First-principles data

Calculations on the Cl_I defect in a sheet of Au2BrI (1 out of 9) with HISS yield a theoretical widest DOS gap near the Fermi level EF of 3.318 eV and a theoretical electronic gap between occupied and empty levels of 3.318 eV.
Calculations on the Hg_Cd defect in trigonal BiCdCsBr6 in P312, no. 149 (1 out of 6) with LDA yield a theoretical widest DOS gap near the Fermi level EF of 2.641 eV and a theoretical electronic gap between occupied and empty levels of 2.641 eV.
Calculations on the Si_P defect (next to 4 In) in orthorhombic AlIn4P2As3 in Imm2, no. 44 (1 out of 6) with PBEsol yield a theoretical widest DOS gap near the Fermi level EF of 0.275 eV and a theoretical electronic gap between occupied and empty levels of 0.000 eV.
With PBEsol, we obtain for B substituting for Si in TiSiC2 in P3m1 (1 in 9) (remark: doubtful: the moment doesn't fit the electron count, so bands are partly filled on this k-mesh) a theoretical widest DOS gap near the Fermi level EF of 0.887 eV and a theoretical electronic gap between occupied and empty levels of 0.000 eV.
With HSE06, we obtain for P substituting for Si (site 7 of 9) in Ge7Si9 in Cm (3.7% P) a theoretical widest DOS gap near the Fermi level EF of 0.954 eV and a theoretical electronic gap between occupied and empty levels of 0.000 eV.
Calculations on monoclinic Al3GaB2P6 in C2, no. 5 with HSE06 yield a theoretical widest DOS gap near the Fermi level EF of 1.612 eV and a theoretical electronic gap between occupied and empty levels of 1.612 eV.
Calculations on a neutral N vacancy (site 3 of 8) in GaAl4B3N8 in Cm (32-atom cell) with CAM-B3LYP (remark: doubtful) yield a theoretical widest DOS gap near the Fermi level EF of 4.168 eV.
When MoLa2O6 (I41/acd) is measured, the optical gap is 3.65 eV (at an unstated temperature, by reflection spectroscopy, on a powder). Calculations on tetragonal MoLa2O6 in I4_1/acd, no. 142 with EV93 yield a theoretical widest DOS gap near the Fermi level EF of 2.970 eV and a theoretical electronic gap between occupied and empty levels of 2.970 eV.
As measured, undoped PbS (Fm-3m) has a band gap of 0.41 eV (bulk). Calculations on the W_Pb defect in B1 lead monosulfide (1 out of 16) with BLYP (remark: doubtful: the moment doesn't fit the electron count, so bands are partly filled on this k-mesh) yield a theoretical widest DOS gap near the Fermi level EF of 0.783 eV and a theoretical electronic gap between occupied and empty levels of 0.000 eV.
Experiment gives Ga0.75In0.25Sb (alloy, F-43m) a band gap of 0.5 eV (polycrystal, 300 K, electrical and optical). Calculations on orthorhombic Ga3InSb4 in Pmm2, no. 25 with PBE0 yield a theoretical widest DOS gap near the Fermi level EF of 1.092 eV and a theoretical electronic gap between occupied and empty levels of 1.092 eV.
Calculations on the Mg_In defect in trigonal GaInCaF6 in P312, no. 149 (16.7% Mg-doped) with HSE06 yield a theoretical widest DOS gap near the Fermi level EF of 4.122 eV and a theoretical electronic gap between occupied and empty levels of 0.000 eV.
Experiment gives undoped GeSe2 (amorphous) an optical gap of 2.25 eV. With AK13, we obtain for the Te_Ge defect in tetragonal germanium(IV) selenide in I-42d, no. 122 (1 out of 16) a theoretical widest DOS gap near the Fermi level EF of 1.702 eV and a theoretical electronic gap between occupied and empty levels of 1.702 eV.
With DD-r²SCANH, we obtain for triclinic MnYGeO5 in P-1, no. 2 a theoretical widest DOS gap near the Fermi level EF of 3.675 eV, a theoretical electronic gap between occupied and empty levels of 3.675 eV and a largest atomic spin magnetic moment of 3.466 μB.
As measured, undoped YVO4 (zircon, I41/amd) has a band gap of 3.8 eV (single crystal, optical absorption and reflectance). With mBEEF, we obtain for Bi substituting for Y in scheelite-type YVO4 in I41/a (12.5% Bi) a theoretical widest DOS gap near the Fermi level EF of 2.942 eV and a theoretical electronic gap between occupied and empty levels of 2.942 eV.
Calculations on Cl substituting for S (site 5 of 5) in Mg2Cd5S5Se2 in Cm (10% Cl) with r2SCAN yield a theoretical widest DOS gap near the Fermi level EF of 1.560 eV and a theoretical electronic gap between occupied and empty levels of 0.000 eV.
With LDA, we obtain for the Bi_Pt defect in monoclinic PtSnS3Se in C2/m, no. 12 (1 out of 8) a theoretical widest DOS gap near the Fermi level EF of 0.418 eV and a theoretical electronic gap between occupied and empty levels of 0.000 eV.